rhombohedral Ca2AsPS6 (R3, no. 146), (0001) biaxial strain, ε = +1% | HSE06+D3 | volume 25.5 Å³ per atom
MgIn2 (P-62m) | DFT-LDA | volume 22.9 Å³ per atom
Heusler NbRu2Ga | SCAN | volume 14.5 Å³ per atom
scheelite-type zirconium orthogermanate, (001) biaxial strain, ε = -1.5% | DFT (r2SCAN) | volume 10.3 Å³ per atom; vs measured: unstrained ZrGeO4 (I41/a): volume 10.41 Å³/atom (diffraction)
tetragonal Pd3Au intermetallic (I4/mmm, no. 139) | OFR2 | volume 15.2 Å³ per atom
tetragonal HfRhAu2 intermetallic (P4/mmm, no. 123) | BEEF-vdW | volume 17.6 Å³ per atom
HfTiNbSe6 (R3) | HSE06+D3(BJ) | volume 21.1 Å³ per atom
hexagonal diamond elemental silicon (P63/mmc, no. 194), ε_[0001] = +1%, uniaxial | DFT (r2SCAN) | volume 20.3 Å³ per atom; vs measured: unstrained Si (Fd-3m): volume 20.02 Å³/atom (diffraction)
orthorhombic AlGa3N2AsSb (Pmm2, no. 25) | DFT (r2SCAN) | volume 17.3 Å³ per atom
Zr3Ti3Ge2As (P-62m), -1% biaxial strain in the (0001) plane | PET-MAD-S 1.6 (machine-learned potential) | volume 18.0 Å³ per atom
tetragonal Mg2LaZn2 intermetallic (I4/mmm, no. 139), (110) biaxial strain, ε = -1% | DFT (PBEsol) | volume 22.0 Å³ per atom
hexagonal tungsten vanadium molybdenum sulfide (WVMo2S8) (P-6m2, no. 187) | HSE06+D3(BJ) | volume 16.6 Å³ per atom
tetragonal zirconium ruthenium cobalt phosphide (ZrRuCoP2) (I-4m2, no. 119) | DFT (PBEsol) | volume 13.4 Å³ per atom
tetragonal CaTi2Ir2 intermetallic (I4/mmm, no. 139) | hybrid DFT (HSE06) | volume 19.3 Å³ per atom
Zn3STeSe (Cc) | PET-OMAD-S (machine-learned potential) | volume 22.9 Å³ per atom
orthorhombic tantalum molybdenum nitride (TaMo2N) (Cmmm, no. 65) | MS1 | volume 13.8 Å³ per atom